{"formula": "GaInPSb", "sg": "R3m, #160", "case": "uniaxial strain ∥ [0001]: -0.8%", "xc": "rev-vdW-DF2", "atomic volume [A^3/atom]": 28}
{"formula": "NbO₆SbSr₂", "sg": "Amm2, #38", "xc": "PBE", "remark": "doubtful", "harmonic mean of the directional hole effective masses [m0]": 1.992}
{"formula": "BiGe₂SbSe₅", "sg": "P3m1, #156", "xc": "PBE", "average DOS within approximately ±0.2 eV of the Fermi level [states/eV per atom]": 0.123}
{"formula": "As₄BaCaMg₄", "sg": "P2/m, #10", "xc": "PBEsol", "E_f [eV atom⁻¹]": -0.9}
{"formula": "HfO₄Sn", "sg": "Pnc2, #30", "xc": "PBEsol", "remark": "doubtful", "harmonic mean of the directional hole effective masses [m0]": 2.366}
{"formula": "CrNaO₈W₂", "sg": "P2/c, #13", "xc": "PBE+U", "lattice constant a [Å]": 9.981, "unit-cell edge length b [Å]": 5.800, "c lattice constant [Å]": 5.083, "β angle of the conventional unit cell [deg]": 90.80}
{"formula": "O₆Pb₂SnTi", "sg": "I4mm, #107", "case": "uniaxial strain ∥ [100]: -1%", "xc": "PBEsol", "c lattice constant [Å]": 8.120, "density ρ [g/cm^3]": 8.723, "average nearest-neighbor distance ⟨dNN⟩ [Å]": 2.072, "minimum first-shell coordination distance d_min of Ti [Å]": 1.874, "maximum first-shell bond length around titanium [Å]": 2.071, "⟨ε⊥⟩ [%]": 0.321}
{"formula": "AlW6", "sg": "Fmmm", "xc": "PBEsol", "average DOS within approximately ±0.2 eV of the Fermi level [states/eV per atom]": 0.480}
{"formula": "monoclinic indium vanadate", "sg": "C2/m, #12", "xc": "PET-MAD-S 1.6 (machine-learned potential)", "atomic volume [A^3/atom]": 14, "lab value": "InVO4 (Cmcm): volume = 13.53 Å³/atom (diffraction)"}
{"formula": "MgO₂Zn", "sg": "R3̄m, #166", "xc": "PBEsol+D3", "atomic volume [A^3/atom]": 9}
{"formula": "AgAlSSe", "sg": "I2₁2₁2₁, #24", "case": "biaxial ε∥ = -2%, (001) plane", "xc": "PBE", "E_strained − E_unstrained [meV per atom]": 3.456, "mean in-plane stress σ∥ (positive = tensile) [GPa]": -1.189}
{"formula": "Fe3Co4Ni5", "sg": "Pmm2", "case": "+1.8% shear strain between [001] and [010]", "xc": "PBEsol", "average nearest-neighbor distance ⟨dNN⟩ [Å]": 2.435, "minimum first-shell coordination distance d_min of Fe [Å]": 2.423, "maximum first-shell bond length around iron [Å]": 2.500}